Within r2SCAN, Na4NbO4 (P2/c) is found to have a magnetic moment of 0.00 Bohr magnetons per atom.

monoclinic AuCu3BaTe2 (P2_1/m, #11) was studied in r2SCAN, where its volume equals 22.6 Å³/atom.

Within at 0 K, r2SCAN+rVV10, ZnAuPS4 (I-4) is found to have a maximum clamped Pockels coefficient r^S of 3.96 pm/V, a clamped Pockels figure of merit n³r maximised over direction of 76.2 pm/V and a maximum ratio of clamped n³r to the dielectric constant in the field direction of 6.38 pm/V.

Experiment gives CuAlO2 (R-3m) a thermal conductivity of 3.5 W/(m K) (delafossite, 298 K, bulk material). Within r2SCAN, delafossite copper aluminum oxide (R-3m, #166) (temperature: 300) is found to have a largest principal value of the r2SCAN BTE lattice thermal conductivity tensor at 300 K of 72.04 W/m·K, an isotropic average of the lattice thermal conductivity tensor at 300 K without isotopic disorder (phonon Boltzmann equation, r2SCAN meta-GGA) of 62.18 W/m·K, a fractional four-phonon contribution to the inverse lifetime of heat-carrying phonons at 300 K from Boltzmann transport theory at the r2SCAN level of 9.7 %, a phonon mean-free-path at a normalised accumulated thermal conductivity of 0.5 at 300 K (Peierls–Boltzmann equation, r²SCAN) of 83.1 nm, an a-axis lattice thermal conductivity at 300 K (r2SCAN, phonon BTE) of 55.96 W/m·K and a lattice thermal conductivity along the b axis at 300 K (BTE, r2SCAN) of 55.96 W/m·K.

trigonal SnGe2Si3 (P-3m1, #164) was studied in r2SCAN, where its magnetic moment equals 0.00 Bohr magnetons per atom.

monoclinic SrCaO4 (C2/m, #12) was studied in HSE06, where its calculated min. direct gap equals 4.90 eV and its bandgap calculated with spin–orbit coupling (SOC) equals 4.90 eV.

Within r2SCAN, rhombohedral Rh2CuAgO4 (R-3m, #166) is found to have a calculated min. direct gap of 1.26 eV.

Within r2SCAN, triclinic Rb2GeH2 (P-1, #2) is found to have a B_0 of 5 GPa.

Within derived from harmonic phonons (r2SCAN+U, with PBEsol+U's Born charges), orthorhombic magnesium manganite (Pbcm, #57) is found to have a harmonic volumetric heat capacity at 298 K (r2SCAN+U) of 3.22 MJ/(m³·K).

hexagonal Cr3CN2 (P-62m, #189) was studied in r2SCAN, where its E_f equals -0.36 eV atom⁻¹.

Within Boltzmann transport at a constant relaxation time (r2SCAN's bands fitted to HSE06's, with spin-orbit coupling), orthorhombic Ag3PSe4 (Pmn2_1, #31) (temperature: 600, bands: hse06, doping: 21) is found to have a p-type PF_max (600 K, τ = 10 fs) of 27.4 μW/(cm K²), a p-type PF_max (best axis, 600 K, τ = 10 fs) of 52.6 μW/(cm K²) and a p-type power factor anisotropy at 600 K (best-axis peak over worst-axis value at the same doping) of 5.0.

Within r2SCAN, rhombohedral Sc7CaO4 (R3m, #160) is found to have a magnetic moment of 0.07 Bohr magnetons per atom.

Within Meep, on PBEsol, hexagonal NiYAs (P6_3/mmc, #194) (gap: HSE06, wavelength: 365, period: 100, width: 30, height: 150) is found to have a wire-grid polarisation extinction ratio for 365 nm light of 23.8 dB and a wire-grid polarizer transmittance at 365 nm of 67 %.

monoclinic NbGa4O8 (C2/m, #12) was studied in r2SCAN, with PBEsol+U's ε∞, where its ε(0) equals 13.6.

ZnAl5Si (R3m) was studied in r2SCAN, where its E_f equals 0.10 eV atom⁻¹.

Within HSE06, tetragonal NbInLaLiN4 (I-4, #82) is found to have a calculated VBM–CBM gap of 3.05 eV.

In experiments on CF4 (C2/c), the volume is 13.28 Å³/atom (diffraction). Within rev-vdW-DF2, α-carbon tetrafluoride (C2/c, #15) is found to have a volume of 13.4 Å³/atom.

Within the Boltzmann equation for a metal (on r2SCAN's electron-phonon coupling, with PBEsol's spin-orbit correction), orthorhombic TlHf3N (Cmcm, #63) (spin-orbit: if heavy) is found to have a resistivity due to phonon scattering at 300 K, calculated with the r2SCAN functional and any correction for spin-orbit interaction of 37.27 μΩ cm, a smallest principal value of the phonon-limited resistivity tensor at 300 K of 19.50 μΩ cm, a ratio of the largest to the smallest principal resistivity of 5.41, an electron λ_mfp (300 K, r2SCAN, any SOC correction applied) of 4.9 nm, a τ_Drude (300 K, r2SCAN, SOC-corrected where applicable) of 10.1 fs and a ρ(300 K) for 8 nm × 8 nm wire (r2SCAN, SOC-corrected where applicable) of 26.4 μΩ cm.

Within r2SCAN+rVV10, monoclinic Bi2Mg2Na (C2/m, #12) is found to have a magnetic moment of 0.00 Bohr magnetons per atom.

Within the bands' velocities (r2SCAN, with PBEsol's spin-orbit correction), hexagonal Sc4SbS3 (P6_3/mmc, #194) is found to have a plasma energy ħω_p calculated with r2SCAN, including any SOC shift of 3.43 eV.

trigonal Al4Si4C7 (P-3m1, #164) was studied in HSE06, where its volume equals 10.8 Å³/atom.

LiCaZn3Al4 (P4/mmm) was studied in PBEsol, where its B_0 equals 67 GPa.

trigonal ZrInSe2S (P-3m1, #164) was studied in r2SCAN+D3, where its calculated VBM–CBM gap equals 0.73 eV.

The (100) surface of HgP2 (Pna21) was studied in r2SCAN, where its surface energy per unit area equals 0.38 J/m².

Within HSE06+D3, trigonal MgGe4S2 (P-3m1, #164) is found to have a volume of 21.1 Å³/atom.

Within r2SCAN+U, LiV2O5 (Cmc21) is found to have a shear modulus of 22 GPa and an E of 61 GPa.

monoclinic AlCo2Pr2 (C2/c, #15) was studied in r2SCAN (remark: 4f moments left out), where its largest local moment equals 1.25 Bohr magnetons, its saturation magnetization equals 0.00 T, its magnitude of the spin polarization at the Fermi level equals 0.00 % and its lowest energy among non-FM spin configurations, referenced to FM equals -24 meV per magnetic atom.

Within r2SCAN+rVV10, trigonal Nb2Zr (P-3m1, #164) is found to have a shear modulus of 23 GPa and an E of 67 GPa.

Within Boltzmann equation in PET-MAD, on a structure that the potential relaxed and DFT didn't, orthorhombic MgNaRbCl4 (Pnma, #62) (temperature: 300) is found to have an orientationally averaged κ_ph at T = 300 K from the BTE with MLIP force constants of 0.60 W/m·K, a phonon thermal conductivity in the direction of highest conductivity at 300 K from Boltzmann transport calculations with an ML potential of 0.71 W/m·K, a smallest principal value of the MLIP-based BTE lattice thermal conductivity tensor at 300 K of 0.55 W/m·K, a MLIP-based Boltzmann-transport lattice thermal conductivity anisotropy (highest/lowest direction) at 300 K of 1.30, an isotropic average of κ_l at 300 K in the absence of isotopic disorder (MLFF-based Boltzmann transport calculation) of 0.61 W/m·K and a MLIP-predicted mean relative line width of the phonon modes at 300 K from the Peierls-Boltzmann equation of 7.48 %.

Within HSE06 with spin-orbit coupling where it matters, at 300 K, rhombohedral gallium(III) sulfide (R-3m, #166) is found to have a m*_DOS,h (HSE06) of 4.32 m0 and a density of states effective mass for electrons m_de with the HSE06 hybrid functional of 0.59 m0.

Measurements on TiSeS (alloy, P-3m1) find a thermal conductivity of 0.96 W/(m K) (300 K, less the electrons' part). trigonal TiSeS (P-3m1, #164) (temperature: 300) was studied in r2SCAN+rVV10, where its largest principal value of the r2SCAN BTE lattice thermal conductivity tensor at 300 K equals 7.90 W/m·K, its isotropic average of the lattice thermal conductivity tensor at 300 K without isotopic disorder (phonon Boltzmann equation, r2SCAN meta-GGA) equals 5.96 W/m·K, its fractional four-phonon contribution to the inverse lifetime of heat-carrying phonons at 300 K from Boltzmann transport theory at the r2SCAN level equals 6.0 %, its phonon mean-free-path at a normalised accumulated thermal conductivity of 0.5 at 300 K (Peierls–Boltzmann equation, r²SCAN) equals 45.2 nm, its a-axis lattice thermal conductivity at 300 K (r2SCAN, phonon BTE) equals 7.90 W/m·K and its lattice thermal conductivity along the b axis at 300 K (BTE, r2SCAN) equals 7.90 W/m·K.

Within HSE06 with spin-orbit coupling, rhombohedral PbGeTeS (R3m, #160) is found to have a HSE06 lowest direct band gap minus fundamental band gap, both including spin–orbit coupling of 0.24 eV, a HSE06 VBM valley splitting of 0.000 meV and a Rashba-like share of the spin pattern at the bottom of the conduction band (HSE06 hybrid functional) of 87 %.